We ran HSE06 hybrid DFT on 2H-silver gallate (space group #194) and found that its calculated band gap is 2.09 eV. As measured, AgGaO2 (3-layer polytype, R-3m) has a band gap of 2.5 eV (powder, diffuse reflectance).

When S4Tl2Zn3 (space group #21) is calculated with HSE06 hybrid DFT, the magnetic moment is 0.00 μB per atom.

We ran PBE barriers and bonds in kinetic Monte Carlo on the Pd(100) surface at 445 K under an incident Pd flux of 0.5 ML/s and found that its log10 of the islands per cm² is 12.64 and its seed left bare at 1 ML is 11.1 %.

We ran r2SCAN+rVV10 on ScCl (space group R-3m) (remark: the magnetic order is undecided) and found that its largest atomic moment is 0.39 μB, its magnetisation is 0.22 T, its size of the spin polarisation at Fermi level is 75 % and its lead of parallel spins over the best other order is 1 meV per magnetic atom.